According to HSE06, Ca2Au2Zn (P4/mbm) (remark: doubtful: it includes the strain energy of another functional's geometry) has a heat of formation of -0.57 eV per atom.

Measurements on undoped CuSiO3 (dehydrated dioptase, R-3) find a band gap of 3.52 eV (powder, 300 K, UV-VIS reflectance). According to DD-RSH-CAM, scandium replacing copper in orthorhombic CuSiO3 (Pmma, #51) (8.33% Sc doping) (remark: not the ground state) has a computed largest spacing between adjacent energy levels near the Fermi level of 5.574 eV, a computed highest occupied to lowest unoccupied eigenvalue gap of 0.795 eV, a total spin magnetic moment of the cell of 10 μB and a maximum local spin moment of 0.887 μB.

According to PBEsol, nickel replacing palladium in tetragonal Zr2PdAu3 (P4mm, #99) (1/4 substitution) has a substitution energy E_sub of 0.80 eV.

According to MACE-MPA-0 (machine-learned potential), a neutral Al vacancy (next to 6 Ni) in Hf2Ni3CuAl2 (P3m1) (32-atom cell, from the pure elements) has a formation energy E_f of 3.16 eV.

According to HSE06, the (11-20) surface of rhombohedral Rb4BeP2 (R-3m, #166) (slab thickness = 8.6 Å) has a surface formation energy of 0.31 J/m2.

At the r2SCAN level, In2Ge2O7 (Fd-3m) shows a lattice parameter a of 9.738 Å.

According to PET-MAD-S 1.6 (machine-learned potential), Ra2Na3AgSi2S8 (P2) has a G_Hill of 16.45 GPa, an isotropic Young's modulus in the Voigt–Reuss–Hill (VRH) scheme of 43.25 GPa, a maximum phonon frequency at Γ (simulation cell) of 500.9 1/cm, a Hill-averaged Poisson ratio of 0.315, a speed of sound (longitudinal, polycrystalline) of 3.963 km s⁻¹ and a vt (polycrystal) of 2.062 km s⁻¹.

At the r2SCAN level, a thin (10-10)-oriented layer of RuB (≈12 Å thick, B → Ga substitution at the outermost B sites) shows a computed VBM–CBM gap of 0.00 eV.

At the MACE-MPA-0 (machine-learned potential) level, a neutral uranium vacancy in monoclinic Ba2CaUO6 (P2_1/c, #14) (pure-element reservoirs, 40-atom supercell) shows a formation energy E_f of 20.83 eV.

At the r2SCAN level, hexagonal Zr3Ru2Sn3 (P-62m, #189) shows a lattice parameter a of 7.489 Å, a c of 3.314 Å, a ρ of 8.583 g/cc, an average distance from each atom to its closest neighbor of 2.830 Å and a mean separation ⟨d⟩ between ruthenium and its 9 closest neighbors of 2.829 Å.

According to LDA, Al2In2AsSb3 (C2) (remark: doubtful: it includes the strain energy of another functional's geometry) has a heat of formation of -0.15 eV per atom.

At the r2SCAN level, tetragonal ordered In0.2Ga0.8As (I-4m2, #119) shows a lattice parameter a of 4.062 Å and a c of 28.89 Å.

According to rVV10, the (010) surface of MnP-type IrSi (Pnma, #62) (slab thickness = 9.7 Å) has an electronic DOS in a window of about ±0.2 eV centered on the Fermi energy of 0.548 states/eV per atom.

According to vdW-DF2, an atomically thin sheet of low-temperature CrI3 (N = 2 layers) has a magnetic moment of 0.75 Bohr magnetons per atom.

According to HSE06, trigonal NiCuAl3 (P3m1, #156) has an electronic DOS in a window of about ±0.4 eV centered on the Fermi energy of 0.158 states/eV per atom.

According to r2SCAN, the (11-20) surface of rhombohedral Sc2SiS (R-3m, #166) (slab thickness = 5.5 Å) has a surface formation energy of 1.54 J/m2.

According to AM05, a neutral Al-on-Mn antisite in MnPdAl2 (P4/mmm) (32-atom cell) has an electronic DOS in a window of about ±0.4 eV centered on the Fermi energy of 0.496 states/eV per atom, a spin polarisation near the Fermi level of -18.26 %, a total spin magnetic moment of the cell of 15.81 μB and a maximum local spin moment of 2.450 μB.

As measured, Au4Al (P213) has a volume of 16.59 Å³/atom (diffraction). At the PBEsol level, orthorhombic Au4Al (Cmmm, #65) shows a mean atomic volume of 17.7 Å³/atom.

At the LDA level, the (110) surface of InSb-IV (Cmcm, #63) (slab thickness = 13.0 Å) (remark: doubtful: it includes the strain energy of another functional's geometry) shows a surface formation energy of 0.72 J/m2.

At the r²SCAN+SOC level, the (100) surface of orthorhombic Pt2Al (Pnma, #62) (slab thickness = 8.1 Å) shows a work function of 4.72 eV.

According to HSE06, a neutral aluminum-on-antimony antisite defect (site 4 of 4) in trigonal ordered Ga0.25Al0.75Sb (P3m1, #156) (supercell size: 32 atoms) has a computed largest spacing between adjacent energy levels near the Fermi level of 0.572 eV and a computed highest occupied to lowest unoccupied eigenvalue gap of 0.000 eV.

As measured, undoped AgAlO2 (Pna21) has a band gap of 2.95 eV (powder). According to HSE06, Sb substituting for Al in AgAlO2 (P63/mmc) (1 in 8) has a computed largest spacing between adjacent energy levels near the Fermi level of 1.381 eV and a computed highest occupied to lowest unoccupied eigenvalue gap of 0.000 eV.

At the HSE06+D3 level, a sheet of CdSn2I6 (C2/m) (1 layer) shows an average distance from each atom to its closest neighbor of 3.076 Å, a thickness d from the bottommost to the topmost atom of 3.766 Å, a lattice parameter a of 4.431 Å and a b of 23.20 Å.

At the HISS level, the (110) surface of tetragonal Fe4IrAl5 (P4/mmm, #123) (slab thickness = 4.1 Å) (remark: doubtful: it includes the strain energy of another functional's geometry) shows a surface formation energy of 1.11 J/m2.